Simulation summary

K2NaNpF6 [P21/c] | r2SCAN | conduction-band effective mass 0.63 m_0
Ac3CeCs4S8 [R-3m] | r²SCAN+rVV10 | m_e* (DOS) 1.4 m_0 | N_C (300 K) 4.2e+19 cm⁻³ | ΔE to next CB (same spin) 0.00 eV | absolute energy difference between the majority- and minority-spin conduction band edges 0.04 eV | DOS effective mass m*_DOS (holes) 15 m_0 | valence band effective density of states N_v at 300 K 1.5e+21 cm⁻³
AuInGa4 [C2/m] | r2SCAN | gallium 4s occupation number per atom 1.2 | centre of gravity of the occupied Ga 4s states with respect to the Fermi energy -5.75 eV | gallium 4p occupation number per atom 1.9 | centre of gravity of the occupied Ga 4p states with respect to the Fermi energy -3.98 eV
L21 CuRh2Sn | r2SCAN | formation energy from the elements -0.37 eV atom⁻¹
HfO2 [Pbcn] | r2SCAN | volume 12.2 Å³/atom; vs lab value: HfO2 (P21/c): volume = 11.53 Å³/atom (diffraction)
AmFrO8W2 [P-1] | r²SCAN+U | average Fr Bader charge 0.91 e | average Am Bader charge 2.24 e | average W Bader charge 3.13 e | average O Bader charge -1.17 e
WMoCo [Fddd] | r2SCAN | d_NN(Co–Co) 2.40 Å | NN W–Co separation 2.50 Å | NN Mo–Co separation 2.53 Å
C9H10N4O3 [P-1] | r²SCAN+rVV10 shifted to the HSE06 gap | refractive index n (λ → ∞) 1.80 | ion-clamped dielectric constant 3.24 | n at 589 nm 1.86 | static electronic birefringence 0.332 | birefringence Δn at 589 nm 0.404 | Abbe coefficient 17
CoTaTi4 [Cmmm] | r2SCAN | average atomic basin volume of titanium from Bader analysis 14.5 Å3 | average atomic basin volume of tantalum from Bader analysis 21.3 Å3 | average atomic basin volume of cobalt from Bader analysis 17.0 Å3
GeNi14Si [P4/mmm] | r2SCAN | calculated energy gap 0.00 eV
C22H16Cl4CuS18 [P-1] | r²SCAN+rVV10 | m_e* at 3° from b 4.2 m_0 | effective electron mass at 7° to the ab-plane normal 27 m_0
LuSi [Cmcm] | r2SCAN | product of resistivity and electron mean free path along the least favourable axis 45.9 ×10⁻¹⁶ Ω m²
H3Np [Cmc2_1] | r2SCAN | shear modulus 50.3 GPa | Young's modulus E 119 GPa | Poisson's ratio ν 0.19 | ρ 9.67 g cm⁻³ | bulk modulus B 63.3 GPa | universal anisotropy index A^U 0.82; vs lab value: H3Np (P-3c1): density = 9.64 g/cm³ (298 K)
Al3N3Sc2Ti4 [C2/c] | r2SCAN | product of resistivity and electron mean free path along the least favourable axis 49.8 ×10⁻¹⁶ Ω m²
Rb2STe3Y2 [P3m1] | r²SCAN+rVV10 | electron mass m* in the basal (ab) plane 0.47 m_0 | electron effective mass along the c axis 0.80 m_0
Ga4Pt3 [C2/m] | r2SCAN | platinum 5d occupation number per atom 9.0 | centre of gravity of the occupied Pt 5d states with respect to the Fermi energy -3.67 eV | gallium 4s occupation number per atom 1.2 | centre of gravity of the occupied Ga 4s states with respect to the Fermi energy -6.31 eV | gallium 4p occupation number per atom 1.9 | centre of gravity of the occupied Ga 4p states with respect to the Fermi energy -3.74 eV